formula  space group  case  lab value  functional  result
Ge (germanium)  P21/m, #11  -  Ge (Fd-3m): volume 22.64 Å³/atom (298 K, diffraction)  GFN1-xTB (tight binding)  average volume per atom 25.0 Å^3/atom
antiperovskite Sc3InN  Pm-3m, #221  -3% strain applied along the [111] axis  -  r2SCAN meta-GGA  lowest Γ-point phonon frequency excluding acoustic modes (imaginary reported as negative) 152.3 cm-1
In3Al2N2As3  R3m, #160  -  -  r2SCAN meta-GGA  average volume per atom 20.6 Å^3/atom
In4Al3P6Sb  Cm, #8  under +1.5% shear between [001] and [010]  -  optB88-vdW  calculated E_g (direct) 1.105 eV
PbSnSSe  P2/m, #10  -1.5% [100] uniaxial strain, lateral dimensions fixed  -  PET-OMat-S (machine-learned potential)  strain-induced change in total energy 1.516 meV per atom; uniaxial stress (tension positive) -1.193 GPa
Mg3V2O8 (magnesium orthovanadate)  Cmce, #64  +1.2% strain applied along the [001] axis  -  r2SCAN meta-GGA  maximum first-shell bond length around magnesium 2.136 Å
MoPd6Zn  P4/mmm, #123  -  -  r2SCAN meta-GGA  formation enthalpy -0.23 eV per atom
Y3Sb2Se  P-3m1, #164  -  -  TM  formation enthalpy -1.45 eV per atom